{"compound": "rocksalt MgS", "system": "(001) plane strained biaxially by +1%", "lab value": "unstrained MgS (Fm-3m): volume 17.61 Å³/atom (diffraction)", "method": "DFT (LDA)", "V/N [Å^3/atom]": 17.2}
{"compound": "MnGeO3", "space_group": "R3c", "system": "at 7.5 GPa", "lab value": "MnGeO3 (Pbca) at ambient pressure: volume 12.20 Å³/atom (diffraction)", "method": "DFT-r2SCAN", "remark": "not the ground state", "V/N [Å^3/atom]": 9.6}
{"compound": "Mo2Se3Te", "space_group": "P3m1", "system": "-1.6% biaxial strain in the (0001) plane", "method": "PBE+D3(BJ)", "V/N [Å^3/atom]": 20.2}
{"compound": "orthorhombic ZnSnCd2O4", "space_group": "#25", "system": "-1% strain applied along the [001] axis", "method": "DFT (LDA)", "V/N [Å^3/atom]": 15.0}